Task: estimate the r2SCAN+D3(BJ) result for trigonal HfZrPtSe₆ in P3m1 (+2.25% shear strain between [11-20] and [1-100]).
Answer: calculated band gap 0.3 eV

Task: estimate the HISS result for tetragonal CuAl₃As₂S₂ in P4̄m2.
Answer: calculated band gap 2.7 eV

Q: What does HSE06 give for monoclinic Pd₃PtTe₄ in C2/m?
A: The calculated band gap is 0.0 eV.

Q: What does HSEsol give for tetragonal Co₃GaAl₂ in P4/mmm?
A: The calculated band gap is 0.0 eV.

Task: estimate the HSEsol result for InAuSn in F-43m.
Answer: calculated band gap 0.0 eV

Task: estimate the HISS result for tetragonal NaMgAsO₄ in I4̄ (at 20 GPa).
Answer: calculated band gap 7.3 eV

When PbBi2Te4 (R-3m) is measured, the band gap is 0.23 eV (an indirect gap, at 17 K, by angle-resolved photoemission, on a single crystal).
Task: estimate the HSE06 result for rucklidgeite (PbBi₂Te₄).
Answer: calculated band gap 1.0 eV

Q: What does vdW-DF-cx give for tetragonal ordered In₀.₄Ga₀.₂Al₀.₄P in I4̄m2?
A: The calculated band gap is 1.5 eV.

Experimentally, TiS2 (P-3m1) has a band gap of 0.2 eV (approximate, degenerate semiconductor).
Q: What does HSE06+D3(BJ) give for 1T-TiS2 in P-3m1?
A: The calculated band gap is 0.4 eV.

Task: estimate the r2SCAN0 result for orthorhombic B₂PSb in Pmc2₁.
Answer: calculated band gap 1.7 eV

Task: estimate the HSE06 result for Co2Al2PbSi in Imma.
Answer: calculated band gap 0.0 eV

Task: estimate the r2SCAN result for MoGeSi in P4/mmm.
Answer: calculated band gap 0.0 eV